Simulation summary

1. Al3P2As [No. 31]: PBEsol volume per atom 21.2 A^3/atom
2. zinc tin diphosphide [No. 115], at a pressure of 2 GPa: r2SCAN volume per atom 22.0 A^3/atom
3. Ba3Lu4O9 [No. 155]: r2SCAN volume per atom 16.2 A^3/atom; vs expt.: Ba3Lu4O9 (R3): volume = 16.24 Å³/atom (diffraction)
4. BaGaSi [No. 187]: PBEsol volume per atom 25.8 A^3/atom
5. Ti2MoC2Si [No. 156]: r2SCAN volume per atom 11.9 A^3/atom
6. YScIn2N4 [No. 166], at a pressure of 5 GPa: PBEsol volume per atom 12.3 A^3/atom
7. AgCuGa2S2Te2 [No. 5]: PBEsol volume per atom 23.6 A^3/atom
8. SrMgAgSn2 [I-4m2], +3% uniaxial strain along [001]: HSE06 volume per atom 27.1 A^3/atom